Simulation summary

Crystal & Space group & Case & Theory & Remark & Result & expt. \\
\hline
Cs$_{2}$NaAlF$_{6}$ (cesium sodium aluminum fluoride) & Fm$\bar{3}$m, no. 225 & - & PBE0@PBE & - & calculated VBM–CBM gap 10.05 eV & - \\
Ga$_{3}$As$_{3}$H$_{2}$ & - & sheet, on the lattice of Ga3P3H2 & DFT (PBE) & - & m$_{e}$* 0.32 mₑ & - \\
GaAlN$_{2}$ (gallium aluminum nitride) & P3m1, no. 156 & - & DFT (r2SCAN) & - & calculated smallest direct gap 3.010 eV & - \\
KCuTiN2 & P-4m2 & +1% biaxial strain in the (001) plane & GW (G0W0@LDA) & - & calculated smallest direct gap 2.076 eV & - \\
MgCd$_{3}$S$_{2}$Se$_{2}$ & P3m1, no. 156 & - & DFT (PBE) & without LO-TO splitting & maximum zone-center phonon frequency (no LO-TO splitting) 296 cm⁻¹ & - \\
Cd$_{2}$BeS$_{3}$ (cadmium beryllium sulfide) & P3m1, no. 156 & - & DFT (PBEsol) & - & ε(0) 9.9 & - \\
W-Ni compound WNi & P4/mmm, no. 123 & +1.6% biaxial strain in the (001) plane & CHGNet 0.3.0 (machine-learned potential) & - & lowest ω$_{opt}$(Γ) (< 0 if imaginary) 122.6 cm⁻¹ & - \\
SnGe (tin germanide) & P2/c, no. 13 & - & DFT (r2SCAN) & doubtful: it includes the strain energy of another functional's geometry & ΔE$_{f}$ 0.28 eV atom⁻¹ & - \\
PbZnTe2 & R3m & - & DFT (PBE) & - & direction-averaged hole mass m$_{h}$ (harmonic mean) 0.391 mₑ & - \\
TaWMoP3 & P3m1 & +4.5% uniaxial strain along [0001] & rSCAN & - & calculated VBM–CBM gap 0.00 eV & - \\
InGa$_{4}$AlSb$_{6}$ (indium gallium aluminum antimonide) & Cm, no. 8 & +1.5% biaxial strain in the (001) plane & DFT (LDA) & - & strain energy 3.719 meV/atom; average in-plane stress (σ$_{xx}$ + σ$_{yy}$)/2 (tensile > 0) 1.380 GPa & - \\
GePSe3 & P21/c & - & vdW-DF2 & - & volume per atom 28.0 A^3/atom & - \\
Ag$_{2}$GaAlS$_{4}$ (silver gallium aluminum sulfide) & I$\bar{4}$, no. 82 & +0.8% biaxial strain in the (001) plane & WC & - & volume per atom 21.1 A^3/atom & - \\
elemental gallium-II & I$\bar{4}$3d, no. 220 & +1.6% uniaxial strain along [111] & SCAN & - & density of states within about 0.2 eV of the Fermi energy 0.380 states/eV per atom & - \\
Co2Fe3 & C2/m & - & DFT (PBE) & - & crystal density 8.266 g/cm^3; mean nearest-neighbour (NN) spacing 2.452 angstrom; cell length a 11.71 angstrom; unit cell dimension b 4.006 angstrom; c 2.469 angstrom; β angle of the conventional unit cell 98.15 ° & - \\
WC-type niobium(III) nitride & P$\bar{6}$m2, no. 187 & -0.5% uniaxial strain along [0001] & DFT (LDA) & - & cell length a 2.922 angstrom; c 2.826 angstrom; crystal density 8.498 g/cm^3; mean nearest-neighbour (NN) spacing 2.200 angstrom; shortest Nb–neighbor distance in the first coordination shell 2.200 angstrom; longest Nb–X distance (X = first-shell neighbor) 2.200 angstrom & unstrained NbN (NaCl type, Fm-3m): density 8.4 g/cm³; unstrained NbN (P-6m2): a = 2.94, c = 2.79 Å (diffraction) \\
RuWO$_{5}$ (ruthenium tungsten oxide) & Amm2, no. 38 & +1.5% biaxial strain in the (010) plane & DFT (PBEsol) & - & density of states within about 0.2 eV of the Fermi energy 0.283 states/eV per atom; strain energy 8.815 meV/atom; average in-plane stress (σ$_{xx}$ + σ$_{yy}$)/2 (tensile > 0) 7.466 GPa & - \\
zinc orthosilicate (Zn$_{2}$SiO$_{4}$) & Pbam, no. 55 & - & DFT (PBEsol) & - & ΔE$_{f}$ -1.98 eV atom⁻¹ & Zn2SiO4 (R-3): formation enthalpy -1636.7 kJ/mol (298 K) \\
BaMoS$_{4}$ (barium molybdenum sulfide) & I4$_{1}$/a, no. 88 & - & DFT (r2SCAN) & - & cell length a 6.485 angstrom; c 16.33 angstrom; crystal density 3.496 g/cm^3; mean nearest-neighbour (NN) spacing 2.364 angstrom; shortest Ba–neighbor distance in the first coordination shell 3.246 angstrom; longest Ba–X distance (X = first-shell neighbor) 3.324 angstrom & - \\
Sc$_{3}$AlN$_{4}$ (scandium aluminum nitride) & P4/mmm, no. 123 & - & DFT (PBE) & - & volume per atom 10.9 A^3/atom & - \\
MnFe3 & C2/m & - & PET-OMat-S (machine-learned potential) & - & compression modulus 72 GPa & - \\
Co-Pd-In-Sn compound Co$_{3}$Pd$_{3}$In$_{2}$Sn$_{2}$ & Pmm2, no. 25 & - & PBE+rVV10L & doubtful: it includes the strain energy of another functional's geometry & ΔE$_{f}$ -0.11 eV atom⁻¹ & - \\
AlGaPAs & Pmm2, no. 25 & -0.5% biaxial strain in the (001) plane & MACE-MPA-0 (machine-learned potential) & - & volume per atom 22.0 A^3/atom & - \\
Ag-Cu-Pd-Sn compound Ag$_{3}$Cu$_{2}$PdSn$_{2}$ & R3m, no. 160 & - & DFT (PBEsol) & - & volume per atom 16.5 A^3/atom & - \\